| compound | space group | case | functional | remark | result | measured |
|---|---|---|---|---|---|---|
| BeS (beryllium sulphide) | #136 | - | DFT-r2SCAN | - | atomic volume 15 Å3/atom | - |
| LiYPtSn | #216 | - | PET-OMAD-S (machine-learned potential) | - | enthalpy of formation -0.9 eV per atom | - |
| InB4P3As2 | #44 | - | GFN1-xTB (tight binding) | - | atomic volume 15 Å3/atom | - |
| Ba3SnO4 | #139 | - | r2SCAN+rVV10 | - | enthalpy of formation -2.3 eV per atom | - |
| AuRhS2 | #166 | - | PBEsol+DMFT | - | largest paramagnetic-state d-shell local moment at long times 0.000 μB; maximum equal-time d-shell moment 1.163 μB | - |
| CsYHgBr6 | #149 | - | DFT-r2SCAN | - | effective mass of electrons 0.81 m_e | - |
| hexagonal Sb2Te | P-3m1 | +1% biaxial strain in the (0001) plane | BEEF-vdW | - | D(E) averaged from about 0.2 eV below to about 0.2 eV above EF 0.052 states/eV per atom; strain-induced change in total energy 1.189 meV atom⁻¹; average in-plane normal stress (+ tensile, − compressive) 0.592 GPa | - |
| Ca4AsS2Cl | I4/mmm | - | DFT-PBEsol | - | enthalpy of formation -1.9 eV per atom | - |
| rock-salt potassium fluoride | - | -0.8% (111) biaxial strain | SCAN | - | atomic volume 18 Å3/atom | unstrained KF (Fm-3m): volume = 19.11 Å³/atom (diffraction) |
| SrNiAgZn | #160 | - | SCAN+rVV10 | - | D(E) averaged from about 0.2 eV below to about 0.2 eV above EF 0.452 states/eV per atom; average Fermi velocity 5.542 10⁵ m/s | - |
| Y2ZnGa | #123 | - | MACE-MPA-0 (machine-learned potential) | - | wavenumber of the lowest-lying optical phonon at the Brillouin zone centre (negative if imaginary) 96.02 cm^-1 | - |
| YCuS2 | #113 | - | r2SCAN+D3(BJ) | doubtful | hole effective mass mh* harmonically averaged over directions 1.025 m_e | - |